{"formula": "trigonal Mo3TiC2Si2", "sg": "P3m1, trigonal", "case": "Fe atom occupying a Mo lattice site (site 2 of 3), with 16.7% iron", "xc": "r2SCAN", "DOS within ~0.4 eV of E_F [states/eV per atom]": 0.476}
{"formula": "orthorhombic AlGaN2", "sg": "Pmn2_1, orthorhombic", "case": "O atom occupying a N lattice site (next to 1 Al and 3 Ga), 1 of 16 replaced", "xc": "PBE", "remark": "doubtful: it includes the strain energy of another functional's geometry", "energy of substitution [eV]": -0.51}
{"formula": "hexagonal BN", "sg": "P-6m2, hexagonal", "xc": "LDA", "atomic volume [Å³/atom]": 8.7, "lab value": "BN (F-43m): volume = 5.91 Å³/atom (diffraction)"}
{"formula": "monoclinic Sn2GeSi3N8", "sg": "Pm, monoclinic", "xc": "PBE", "atomic volume [Å³/atom]": 12.8}
{"formula": "tetragonal NbTaScLaO8", "sg": "I-4, tetragonal", "xc": "PBE", "remark": "doubtful: it includes the strain energy of another functional's geometry", "ΔE_f [eV atom⁻¹]": -3.08}
{"formula": "NbRh", "case": "(110) film, about 8 Å thick, with Co for the outermost Rh", "xc": "PBEsol", "DOS within ~0.2 eV of E_F [states/eV per atom]": 1.523, "spin polarisation near the Fermi level [%]": -11.22}
{"formula": "monoclinic BiPTa2O4Se4", "sg": "Cm, monoclinic", "xc": "PBEsol", "density [g/cm³]": 6.673, "average nearest-neighbour interatomic distance [angstrom]": 2.117, "a-axis lattice constant [angstrom]": 11.45, "b-axis length [angstrom]": 6.841, "c-axis lattice parameter [angstrom]": 7.176, "interaxial angle β in the conventional cell [degrees]": 119.7}
{"formula": "orthorhombic TiZr3N2", "sg": "Amm2, orthorhombic", "xc": "PBE", "incompressibility [GPa]": 179}
{"formula": "rhombohedral Ga4P2AsSb", "sg": "R3m, rhombohedral", "case": "neutral antisite P on the As sublattice, 32-atom simulation cell", "xc": "PBE", "mean outward NN displacement Δr around the defect [angstrom]": -0.058, "maximum host-atom displacement Δr_max [angstrom]": 0.067}
{"formula": "NaBiAsBr", "sg": "R3m", "case": "sheet, 1 layer", "xc": "r2SCAN", "remark": "doubtful", "IP [eV]": 4.15}
{"formula": "monoclinic Al8SrBa", "sg": "C2/m, monoclinic", "xc": "r2SCAN", "DOS within ~0.4 eV of E_F [states/eV per atom]": 0.251}
{"formula": "rhombohedral ScSbSe2Te", "sg": "R3m, rhombohedral", "case": "ultrathin sheet, 1 monolayer", "xc": "PBE+D3(BJ)", "remark": "doubtful", "IP [eV]": 4.61}
{"formula": "trigonal MoNbSe3Te", "sg": "P3m1, trigonal", "xc": "r2SCAN+D3(BJ)", "DOS within ~0.4 eV of E_F [states/eV per atom]": 0.428}
{"formula": "orthorhombic HfNF (100) surface", "sg": "Pmn2_1, orthorhombic", "case": "5.0-Å-thick slab", "xc": "PBE", "surface energy σ [J/m²]": 1.79}
{"formula": "rhombohedral BiSbSeTe2", "sg": "R3m, rhombohedral", "xc": "PET-OMat-S+D3(BJ) (machine-learned potential)", "remark": "without LO-TO splitting", "highest Γ-point phonon frequency [cm-1]": 171}
{"formula": "monoclinic Ge3SSeTe", "sg": "Cm, monoclinic", "case": "neutral S interstitial, biaxially strained by -1.5% in the (11-20) plane, supercell of 24 atoms, pure-element chemical potentials", "xc": "PET-OMat-S (machine-learned potential)", "E_f [eV]": 1.49}
{"formula": "zincblende CdSe", "sg": "F-43m, cubic", "case": "neutral Cd vacancy, 32-atom simulation cell", "xc": "r2SCAN0", "remark": "doubtful: differences from other cells or methods may come from unequal k-meshes, smearings or other settings", "theoretical largest gap near E_F [eV]": 1.348, "theoretical energy of the lowest unoccupied state relative to the highest occupied state [eV]": 0.693, "total spin magnetic moment of the cell [μB]": 2, "max. atomic spin moment m_s [μB]": 0.208, "lab value": "undoped CdSe (zincblende, F-43m): band gap = 1.7 eV (300 K)"}
{"formula": "orthorhombic Cu2GeSe3", "sg": "Imm2", "xc": "PBE", "DOS within ~0.2 eV of E_F [states/eV per atom]": 0.149}
{"formula": "monoclinic MoSi3C4", "sg": "Cm, monoclinic", "case": "P atom occupying a Si lattice site (site 5 of 6), 1 of 12 replaced", "xc": "r2SCAN", "DOS within ~0.4 eV of E_F [states/eV per atom]": 0.200}
{"formula": "monoclinic NbLaBa2O6 (010) surface", "sg": "C2/m, monoclinic", "case": "9.1-Å-thick slab", "xc": "PBEsol", "IP [eV]": 5.03}
{"formula": "trigonal ZnCdTe2", "sg": "P3m1, trigonal", "case": "Tl atom occupying a Cd lattice site, 1 of 9 replaced", "xc": "HSEsol", "remark": "doubtful", "total spin magnetic moment of the cell [μB]": 1}
{"formula": "chalcopyrite CdGeP2", "sg": "I-42d, tetragonal", "case": "In atom occupying a Cd lattice site, with 12.5% indium", "xc": "r2SCAN", "a-axis lattice constant [angstrom]": 5.783, "c-axis lattice parameter [angstrom]": 10.85, "average distance from the impurity site to the 4 nearest atoms [angstrom]": 2.565, "atomic volume change ΔΩ/Ω_0 [%]": 0.958}
{"formula": "monoclinic SiGeN2O (100) surface", "sg": "P2_1, monoclinic", "case": "14.3-Å-thick slab", "xc": "LDA", "average nearest-neighbour interatomic distance [angstrom]": 1.675, "slab thickness d between the centres of the outermost atoms [angstrom]": 12.75, "smallest interatomic separation [angstrom]": 1.593}
{"formula": "monoclinic Ga3Al3As2P4", "sg": "Cm, monoclinic", "xc": "PET-MAD-S 1.6 (machine-learned potential)", "incompressibility [GPa]": 74}
{"formula": "orthorhombic TiZrO4 (001) surface", "sg": "P2_12_12, orthorhombic", "case": "11.4-Å-thick slab", "xc": "PBE", "CBM depth below vacuum [eV]": 2.15}
{"formula": "trigonal GaIn2As3 (11-20) surface", "sg": "P3m1, trigonal", "case": "8.5-Å-thick slab", "xc": "PBE", "CBM depth below vacuum [eV]": 4.05}
{"formula": "orthorhombic PbSn2Co3Th3", "sg": "Amm2, orthorhombic", "xc": "r2SCAN", "density [g/cm³]": 11.38, "average nearest-neighbour interatomic distance [angstrom]": 2.797, "a-axis lattice constant [angstrom]": 4.049, "b-axis length [angstrom]": 12.73, "c-axis lattice parameter [angstrom]": 7.458, "mean separation ⟨d⟩ between tin and its 12 closest neighbors [angstrom]": 3.092}
{"formula": "orthorhombic Au2K2GeSe4 (010) surface", "sg": "Fddd, orthorhombic", "case": "7.0-Å-thick slab", "xc": "r2SCAN", "remark": "doubtful: it includes the strain energy of another functional's geometry", "surface energy σ [J/m²]": 0.19}
{"formula": "triclinic Ti4Hf2C3N3", "sg": "P1, triclinic", "case": "P atom occupying a C lattice site (site 3 of 3), 1 of 6 replaced", "xc": "r2SCAN", "DOS within ~0.4 eV of E_F [states/eV per atom]": 0.326}
{"formula": "rock-salt SnTe", "sg": "Fm-3m", "case": "neutral Cu interstitial, 32-atom cell, Te-rich", "xc": "PET-OMat-S (machine-learned potential)", "E_f [eV]": 0.86}
{"formula": "monoclinic CsHSO4", "xc": "LDA", "theoretical largest gap near E_F [eV]": 5.479, "theoretical energy of the lowest unoccupied state relative to the highest occupied state [eV]": 5.479}
{"formula": "rhombohedral InSbSeTe2", "sg": "R3m, rhombohedral", "xc": "PET-OMAD-S+D3(BJ) (machine-learned potential)", "ΔE_f [eV atom⁻¹]": -0.25}